Calculated properties

formula; space group; case; theory; remark; volume [Å³ per atom]; lab value
Cu2CdGeSe3Te; Cm, No. 8; -1% axial strain in the [010] direction; DFT-HSE06; -; 25; -
MgIn2Cl4; C2/m, No. 12; -; DFT-r2SCAN; -; 28; -
Pt2AlGa; P4/mmm; -; DFT-PBEsol; -; 14; -
WMo; Cmmm, No. 65; -; AM05; -; 15; -
GdOH; P4/nmm; -; SevenNet-0 (machine-learned potential); -; 12; -
L11 CuNi; -; -; optB86b-vdW; -; 11; -
LaSc3S4; Pm-3m, No. 221; (001) in-plane biaxial strain of -0.75%; WC; -; 19; -
Zn2Cu; P4/nmm, No. 129; (001) in-plane biaxial strain of -3.6%; HISS; -; 13; -
CsSeO4; P-1, No. 2; -; DFT-HSE06; -; 22; -
Ni2AuCd; P4/mmm, No. 123; -; BEEF-vdW; -; 15; -
MgCd2SSe2; Immm, No. 71; -; DFT-PBEsol; -; 21; -
K2NiF4-type Ba2ZrO4; -; at 3 GPa; DFT-PBEsol; -; 16; Ba2ZrO4 (I4/mmm) at ambient pressure: volume = 17.16 Å³/atom (diffraction)
HfTiMoPt; I4/mmm; -; DFT-HSE06; -; 17; -
VRhIn; P4/nmm, No. 129; -; optPBE-vdW; -; 17; -
ZrHfAlC; P-3m1, No. 164; -; DFT-r2SCAN; -; 17; -
La2YF3At6; Cm, No. 8; -; DFT (LDA); -; 30; -
AuSbS3; Cmc21, No. 36; -; DFT (LDA); doubtful: it relaxed to a cell whose proportions differ from the given one's by over 8%; 21; -
VNi2Ag; P4/mmm, No. 123; -; r²SCAN+rVV10; -; 13; -
MgPd2Ga; Cmcm, No. 63; -; AM05; -; 15; -
NaBeAs; P63/mmc; -; DFT-r2SCAN; -; 19; volume = 18.85 Å³/atom (diffraction)
1T-tantalum(IV) telluride; P-3m1, No. 164; -; sX-LDA; -; 26; TaTe2 (C2/m): volume = 26.32 Å³/atom (diffraction)
ideal beta-cristobalite GeO2; Fd-3m; -; DFT (LDA); -; 20; GeO2 (P42/mnm): volume = 9.23 Å³/atom (diffraction)
strontium aluminosilicate (SrAl2Si2O8); P-3, No. 147; -; DFT-r2SCAN; -; 14; -
SnAs2O6F2; P-3m1, No. 164; -; rVV10; -; 15; -